Cs4CuAlTe4 (No. 23); DFT (r2SCAN); calculated band gap 2.12 eV
NaCl-type InTe; r²SCAN+rVV10; formation energy -0.39 eV per atom [measured: InTe (I4/mcm): formation enthalpy = -71.2 kJ/mol (298.15 K, direct synthesis in a calorimetric bomb)]
ordered PtCd0.75Zn0.25 (No. 123); DFT (r2SCAN); density 15.03 g/cm³; energy above competing phases 30 meV/atom; cohesive energy 3.86 eV/atom; states at Fermi level 0.25 per eV per atom
Ta2CN (P4/mmm); DFT (r2SCAN); formation energy -0.84 eV per atom
lanarkite-type Pb2O(SeO4); hybrid DFT (HSE06); calculated least direct gap 4.00 eV
Th3SiAs2 (P4/nmm); r²SCAN, from the Fermi surface; mean plasma frequency 3.76 eV
LuIr2Be3 (No. 191); DFT (r2SCAN); shear modulus 60 GPa; Young's modulus 161 GPa
LiCaF3 (No. 161); hybrid DFT (HSE06); calculated band gap 9.66 eV
Li4Pd5O12 (No. 15); DFT (r2SCAN); calculated least direct gap 1.06 eV
BaMg(BO3)F (P-6c2); hybrid DFT (HSE06); volume 13.5 Å³ per atom
NdRhSi (No. 109); DFT (r2SCAN) (remark: 4f moments left out); net magnetic moment 0.00 μB per atom
LiIrO3 (No. 12); DFT (r2SCAN); volume 11.2 Å³ per atom
Y3Ni2Zn2Si4 (C2/m); DFT (r2SCAN); bulk modulus 110 GPa
FeNiPd (No. 44); DFT (r2SCAN); density 9.66 g/cm³; energy above competing phases 47 meV/atom; cohesive energy 4.57 eV/atom; states at Fermi level 0.45 per eV per atom
BeCO3 (No. 198); hybrid DFT (HSE06); calculated least direct gap 7.83 eV
Hg3S2 (No. 12); r²SCAN+rVV10; net magnetic moment 0.00 μB per atom